* MgIn10Se10S6 in R3m: HSE calculated E_g^dir 0.97 eV
* Li2MoO4 in R-3: HSE calculated E_g^dir 6.17 eV, calculated fundamental gap including spin–orbit effects 6.12 eV, calculated density 3.04 g/cm^3, energy above the convex hull of competing phases -78 meV atom⁻¹ [measured: density 3.03 g/cm³ (single crystal)]
* LiCuP2N4 in I-4: HSE calculated E_g^dir 4.07 eV
* VS in C2/m: HSE calculated E_g^dir 2.37 eV
* K2SeS4 in C2: HSE06+D3 calculated E_g^dir 2.61 eV, calculated fundamental gap including spin–orbit effects 2.58 eV, calculated density 2.28 g/cm^3, energy above the convex hull of competing phases 79 meV atom⁻¹
* K2BeSiS4 in P2/c: HSE calculated E_g^dir 4.62 eV
* LiSbO3 in Pnna: HSE calculated E_g^dir 4.28 eV, calculated fundamental gap including spin–orbit effects 4.29 eV
* SnGe6Si in R3m: HSE calculated E_g^dir 0.41 eV, calculated fundamental gap including spin–orbit effects 0.29 eV, calculated density 5.05 g/cm^3, energy above the convex hull of competing phases 49 meV atom⁻¹
* Pb2O3 in R3c: HSE calculated E_g^dir 1.88 eV, calculated fundamental gap including spin–orbit effects 1.19 eV, calculated density 10.08 g/cm^3, energy above the convex hull of competing phases 76 meV atom⁻¹ [measured: Pb2O3 (P21/c): density 10.05 g/cm³ (298 K)]
* KNa11BiNb3O16 in Cm: r²SCANh calculated E_g^dir 3.74 eV, calculated density 4.26 g/cm^3, energy above the convex hull of competing phases 26 meV atom⁻¹
* Ca2BiO2(AsO4) in Cmc21: HSE calculated E_g^dir 4.58 eV
* SiSe in Cmc21: HSE calculated E_g^dir 1.55 eV, calculated fundamental gap including spin–orbit effects 1.44 eV
* NbSbO4 in C2/c: HSE calculated E_g^dir 3.33 eV [measured: NbSbO4 (Pna21): band gap 3.1 eV (powder, diffuse reflectance)]
* Sc3B5O12 in Pmna: HSE calculated E_g^dir 6.10 eV
* Cs2SrSnO4 in I-4: HSE calculated E_g^dir 4.22 eV, calculated density 4.66 g/cm^3, energy above the convex hull of competing phases 31 meV atom⁻¹
* CsOCN in Ima2: HSE calculated E_g^dir 5.99 eV, calculated fundamental gap including spin–orbit effects 5.96 eV
* GdAgCd10O8S4 in P1: HSE calculated E_g^dir 1.46 eV
* ScWN3 in C2/c: HSE calculated E_g^dir 2.98 eV, calculated fundamental gap including spin–orbit effects 2.88 eV
* Sn2NbO4 in P42/m: HSE calculated E_g^dir 1.87 eV
* CuHf2V6O18 in P-1: HSE calculated E_g^dir 2.72 eV, calculated density 4.88 g/cm^3, energy above the convex hull of competing phases 37 meV atom⁻¹
* Ge7Se12F4 in I-4: HSE06+D3 calculated E_g^dir 2.41 eV, calculated fundamental gap including spin–orbit effects 2.12 eV, calculated density 4.60 g/cm^3, energy above the convex hull of competing phases 25 meV atom⁻¹
* MgAu2HfO4 in C2/c: HSE calculated E_g^dir 2.91 eV
* HgTiO3 in R-3: r²SCAN+U+rVV10 calculated E_g^dir 2.10 eV
* TaBO4 in I41/a: HSE calculated E_g^dir 4.90 eV, calculated fundamental gap including spin–orbit effects 4.72 eV
* La2MoO6 in I41/acd: HSE calculated E_g^dir 4.14 eV [measured: optical gap 3.65 eV (at an unstated temperature, by reflection spectroscopy, on a powder)]
* cubic YHO in F-43m: HSE calculated E_g^dir 5.46 eV, calculated fundamental gap including spin–orbit effects 4.97 eV [measured: YHO (fcc): optical gap 3.6 eV (film, direct allowed transitions, approximate value)]
* CsZnI3 in Cmc21: HSE calculated E_g^dir 4.09 eV, calculated fundamental gap including spin–orbit effects 3.78 eV
* La2O2(SO4) in C2/c: HSE calculated E_g^dir 7.01 eV, calculated density 5.44 g/cm^3, energy above the convex hull of competing phases -100 meV atom⁻¹ [measured: band gap 5.3 eV (monoclinic), density 5.58 g/cm³ (X-ray density)]
* KSnF3 in P-1: HSE calculated E_g^dir 4.24 eV, calculated fundamental gap including spin–orbit effects 4.14 eV
* tetragonal InTe in I4/mcm: r²SCAN calculated E_g^dir 0.24 eV, calculated fundamental gap including spin–orbit effects 0.20 eV [measured: band gap 0.22 eV (polycrystal, optical absorption), band gap 0.4 eV (tetragonal TlSe-type, 77 K, scanning tunnelling spectroscopy)]
* Cs2CuSbO4 in P21/m: HSE calculated E_g^dir 3.02 eV, calculated fundamental gap including spin–orbit effects 3.01 eV
* NaAcN2H2 in C2/m: PBE0 calculated E_g^dir 3.77 eV, calculated density 5.72 g/cm^3, energy above the convex hull of competing phases -25 meV atom⁻¹